alpha-SnS
functional: r²SCANh
volume: 25.5 Å³/atom
experimental value: volume = 24.31 Å³/atom (diffraction)

orthorhombic Cu₂CdGeS₄, geometry optimized with r2SCAN
functional: TASK
computed least direct gap: 1.39 eV
experimental value: band gap = 2.05 eV (orthorhombic)

strontianite (SrCO₃)
functional: GGA-PBE
lattice constant a: 6.148 Å
lattice constant b: 5.154 Å
lattice constant c: 8.480 Å
experimental value: a = 5.997, b = 5.09, c = 8.358 Å (diffraction, on the paper's own axes)

α-Al2O3 (R-3c)
functional: HSEsol
electronic permittivity: 3.05
experimental value: electronic permittivity = 3.1 (single crystal, 300 K)

tephroite (Mn₂SiO₄)
functional: GGA-PBEsol
formation energy: -1.92 eV/atom
experimental value: formation enthalpy = -413.5 kcal/mol (tephroite, 298 K)

alpha-Na₂B₄O₇
functional: rVV10
volume: 11.3 Å³/atom
experimental value: volume = 10.13 Å³/atom (diffraction)

CoTa2O6 (P42/mnm)
functional: r²SCANh
remark: in its own antiferromagnetic order
magnetic moment: 0.00 μB/atom

HoAu₂ (I4/mmm)
functional: revTPSS
formation energy: -0.84 eV/atom

Mn3Al2Si3O12 (Ia-3d)
functional: HSE06 hybrid DFT
computed least direct gap: 5.44 eV

tetragonal KO₂ (I4/mmm)
functional: r²SCANh
computed band gap: 1.26 eV

NbFeSb (F-43m)
functional: HSE06 hybrid DFT
elastic constant C33: 369 GPa
elastic constant C44: 73.2 GPa
elastic constant C66: 73.2 GPa

Ga2Sn2S5 (Pna21)
functional: r²SCANh
computed least direct gap: 2.54 eV

KPb2Cl5 (P21/c)
functional: AM05
remark: it relaxed far from the starting structure
bulk modulus: 17 GPa

red bronze KMo₃O₉
functional: BLYP
remark: it relaxed far from the starting structure
spin moment of Mo: 0.00 μB

RbCaF3 (Pm-3m)
functional: MS2
elastic constant C33: 115 GPa
elastic constant C44: 20.0 GPa
elastic constant C66: 20.0 GPa

Cs₅P₅Se₁₂ (P4̄)
functional: RPBE
lattice constant a: 14.905 Å
lattice constant c: 8.133 Å
experimental value: a = 13.968, c = 7.546 Å (292 K, diffraction)

AlVTe2O8 (P21/c)
functional: HSEsol
computed least direct gap: 4.08 eV
experimental value: band gap = 2.9 eV (UV-vis diffuse reflectance)

Na₂CdGe₂S₆ (Cc), geometry optimized with r2SCAN
functional: DD-r²SCANH with spin-orbit coupling
computed band gap: 4.25 eV

BiSeI (Pnma)
functional: RPBE
remark: it relaxed far from the starting structure
volume: 53.6 Å³/atom
experimental value: volume = 32.34 Å³/atom (293 K, diffraction)

Laves phase RbBi₂
functional: rVV10
formation energy: -0.36 eV/atom

löllingite-type RuAs₂
functional: RPBE
formation energy: -0.31 eV/atom

tetragonal KHF₂
functional: MS2
computed least direct gap: 7.62 eV

ZnSb₂O₆ (P4₂/mnm)
functional: vdW-DF2
formation energy: -1.46 eV/atom

CsGdZnTe₃ (Cmcm)
functional: BEEF-vdW
lattice constant a: 4.516 Å
lattice constant b: 17.331 Å
lattice constant c: 11.947 Å
experimental value: a = 4.416, b = 16.715, c = 11.699 Å (153 K, X-ray diffraction, on the paper's own axes)

hexagonal Pd₂Ge
functional: HSEsol
magnetic moment: 0.00 μB/atom

L12 TaRh3 (Pm-3m)
functional: vdW-DF-cx
magnetic moment: 0.00 μB/atom

Na₃MoO₄Cl (P4/nmm)
functional: r²SCAN+rVV10
lattice constant a: 7.408 Å
lattice constant c: 5.270 Å
experimental value: a = 7.494, c = 5.341 Å (296 K, diffraction)

CrBr3 (R-3)
functional: r²SCANh
lattice constant a: 6.381 Å
lattice constant c: 19.215 Å
experimental value: a = 6.27, c = 18.269 Å (rhombohedral layered, 300 K, hexagonal setting, X-ray powder diffraction)

α-Li₂IrO₃ (C2/m)
functional: GGA-PBE
volume: 9.2 Å³/atom

La₄FeSb₂S₁₀ (Pbcm)
functional: PBE+D3
spin moment of Fe: 2.96 μB

MnP-type CrAs
functional: r2SCAN meta-GGA
bulk modulus: 103 GPa

rock-salt NaF (Fm3̄m)
functional: B3LYP
static dielectric constant: 5.2
experimental value: static permittivity = 5.1